Formula  Symmetry  System  Method  Average volume per atom [Å^3/atom]  expt.
Nb4Ni  Fmmm  -  SevenNet-0 (machine-learned potential)  17  -
In2Ga3P5  Cm  +1.2% uniaxial strain along [010]  DFT-PBEsol  22  -
CsAu  Pm-3m  at 2 GPa  PET-OMat-S+D3(BJ) (machine-learned potential)  34  CsAu (Pm-3m) at ambient pressure: volume 38.60 Å³/atom (293 K, diffraction)
LaRh₂O₆  P3̄1m, No. 162  -2.4% equibiaxial strain in (101̄0)  DFT (r2SCAN)  13  -
Ga₄NPAs₂  I4̄2m, No. 121  -  DFT-PBEsol  19  -
NiPtAu2Ag4  Pm  +1.5% biaxial strain in the (001) plane  CHGNet 0.3.0 (machine-learned potential)  17  -
B₂Al₂NP₃  P3m1, No. 156  -  WC  13  -
MgCdSSe  R3m, No. 160  +0.75% [0001] uniaxial strain  DFT-PBEsol  25  -
Mg3Pd4Al2  P-3m1  -  DFT-PBEsol  15  -
SrPb₂Hf₃O₉  Cmmm, No. 65  -  DFT-PBEsol  14  -
TlHF₂  R3̄m, No. 166  -  DFT (r2SCAN)  19  -
YScIn6  P4/mmm  -  WC  23  -
TeSeO₄  Ima2, No. 46  -  PET-OMAD-S (machine-learned potential)  15  TeSeO4 (P1): volume 15.14 Å³/atom (diffraction)
Li₆WO₆  R3̄, No. 148  -  DFT (r2SCAN)  9  -
Zr₄Rh₄SbAs₃  P4̄3m, No. 215  -  PET-OMAD-S (machine-learned potential)  19  -
Ni₂AuSn₄  R3̄m, No. 166  2.5 GPa  DFT (r2SCAN)  19  -